film of hexagonal ZrNi3(0001) on cubic YAg(111) / r²SCAN+rVV10 / work of separation: 3.32 J/m² / shortest distance across: 2.58 Å / contact potential: 1.29 eV
film of cubic Cr(110) on hexagonal Ta2GaC(0001), coincidence cell 2 / r²SCAN+rVV10 / work of separation: 5.20 J/m² / shortest distance across: 2.66 Å / contact potential: -0.163 eV
film of cubic ScPt3(100) on rhombohedral RbDyS2(11-20), coincidence cell 2 / r²SCAN+rVV10 (remark: this method failed a lab check: work of separation) / work of separation: 1.41 J/m²
film of cubic SrN2O6(100) on tetragonal Cu2ZnSnS4(001) / r²SCAN+rVV10 / work of separation: 0.312 J/m² / shortest distance across: 2.08 Å / interface dipole: -0.282 eV
F-43m CdSe(110) on R-3c LaAlO3(11-20) / r²SCAN+rVV10 with HSE06 band edges / valence offset (film less substrate): 1.83 eV / conduction offset (film less substrate): -2.02 eV
hafnium titanium nitride (HfTi4N4) in C2/m, No. 12, partner: Zn(0001) / r²SCAN+rVV10 / work of adhesion to Zn(0001) by r2SCAN+rVV10: 1.51 J/m² / wetting ratio with Zn(0001) by r2SCAN+rVV10: 1.267 / energy of the interface with Zn(0001) by r2SCAN+rVV10: 0.98 J/m²
zirconium ruthenium germanide (ZrRuGe) in Ima2, No. 46 / r2SCAN / shear modulus: 100 GPa / Young's modulus: 257 GPa
1L-BiITe/1L-MgAl2Se4 / r²SCAN+rVV10 / binding energy: 11.1 meV/Å² / spacing: 3.70 Å / interface dipole: 0.0741 eV
film of cubic ScAl3(110) on tetragonal BaTe2(112) / r²SCAN+rVV10 (remark: this method failed a lab check: work of separation) / work of separation: 1.37 J/m²
P31c Ge3N4(10-10) on P4/nmm BaHfN2(001) / r²SCAN+rVV10 / work of separation: 1.87 J/m² / shortest distance across: 1.80 Å / interface dipole: 2.35 eV
film of hexagonal Ni3N(0001) on cubic Au(111) / r²SCAN+rVV10 / work of separation: 3.24 J/m² / shortest distance across: 2.48 Å / contact potential: 0.183 eV
In0.25Ga0.75As/Al0.375Ga0.625As0.75Sb0.25 on GaAs(001) / HSE06 with spin–orbit coupling / electron barrier from the first layer into the second: 0.574 eV / hole barrier from the first layer into the second: -0.112 eV / calculated first layer's gap: 0.950 eV / calculated second layer's gap: 1.41 eV
Ni2Ge on GaAs(001) / r2SCAN / interface energy: 1.22 J/m²
Sn3Ti on amorphous Al2O3 / r2SCAN (remark: a learned potential made the glass) / work function of the parted electrode: 4.14 eV / unrelaxed work of separation: 0.596 J/m²
InSe(0001) (P63/mmc)/cubic RuSi(100) stack / r²SCAN+rVV10 with HSE06 band edges / valence offset (film less substrate): -0.808 eV / conduction offset (film less substrate): -0.382 eV
chalcopyrite MgSiAs2 in I-42d, No. 122 / HSE06 / calculated band gap: 1.8 eV; vs measured: band gap = 1.83 eV
F-43m BeTe(110) on Pnma PrScO3(100) / r²SCAN+rVV10 / work of separation: 1.74 J/m² / shortest distance across: 1.54 Å / interface dipole: 1.39 eV
trigonal Ag2F(01-11)/orthorhombic YBO3(100) Schottky contact / r²SCAN+rVV10 with HSE06 band edges (remark: this method failed a lab check: a barrier's change between two metals on one substrate) / electron barrier: 4.02 eV / hole barrier: 3.10 eV
film of cubic BaZrO3(100) on tetragonal CdSnP2(100), coincidence cell 2 / r²SCAN+rVV10 / work of separation: 0.582 J/m² / shortest distance across: 1.65 Å / interface dipole: -1.00 eV
1L-MoTe2 on a TiN(110) electrode / r²SCAN+rVV10 / unrelaxed work of separation: 1.15 J/m² / spacing: 2.63 Å / work function of the contact: 3.07 eV / change of vacuum level on adding the sheet: 0.958 eV
1L-WSTe/1L-PtSe2 / HSE06 with r²SCAN's spin-orbit shift / calculated lower sheet's gap: 1.74 eV / calculated upper sheet's gap: 1.65 eV
tetragonal Tb2O2Te(103)/cubic GaAs(110) stack / r²SCAN+rVV10 with HSE06 band edges (remark: 4f levels left out) / valence offset (film less substrate): -0.189 eV / conduction offset (film less substrate): 0.270 eV
P42/mmc PtS(110) on Pbam PbZrO3(011) / r²SCAN+rVV10 / work of separation: 1.07 J/m² / shortest distance across: 2.06 Å / interface dipole: 0.818 eV
cubic Pt(111)/trigonal AlAsO4(01-12) Schottky contact, coincidence cell 2 / r²SCAN+rVV10 with HSE06 band edges (remark: this method failed a lab check: a barrier's change between two metals on one substrate) / electron barrier: 2.78 eV / hole barrier: 3.45 eV
1L-PbO/1L-TiNBr / r²SCAN+rVV10 (remark: unreliable, as it has next to no gap) / binding energy: 10.8 meV/Å² / spacing: 3.67 Å / interface dipole: -0.922 eV
Pm-3m HfRu(110) on P212121 Ag2SiO3(010) / r²SCAN+rVV10 (remark: this method failed a lab check: work of separation) / work of separation: 3.03 J/m²
cubic GaP(110)/cubic TbNiSb(110) stack / r²SCAN+rVV10 with HSE06 band edges (remark: 4f levels left out) / valence offset (film less substrate): -0.768 eV / conduction offset (film less substrate): 0.997 eV
film of hexagonal Ti3Al(0001) on tetragonal Cu2HgGeS4(103) / r²SCAN+rVV10 (remark: this method failed a lab check: work of separation) / work of separation: 3.21 J/m²
GaSe(0001) (P-6m2)/rhombohedral NaScO2(10-14) stack, coincidence cell 2 / r²SCAN+rVV10 with HSE06 band edges / valence offset (film less substrate): 0.783 eV / conduction offset (film less substrate): -3.22 eV
film of hexagonal Mg(10-10) on tetragonal Nd2O2Te(103) / r²SCAN+rVV10 (remark: this method failed a lab check: work of separation) / work of separation: 0.838 J/m²
cubic CdSe(110)/cubic TmN(100) stack / r²SCAN+rVV10 with HSE06 band edges (remark: 4f levels left out) / valence offset (film less substrate): -0.863 eV / conduction offset (film less substrate): -0.408 eV
rhombohedral ZnPdF6(11-20)/tetragonal GeO2(100) stack / r²SCAN+rVV10 with HSE06 band edges / valence offset (film less substrate): -1.73 eV / conduction offset (film less substrate): -1.58 eV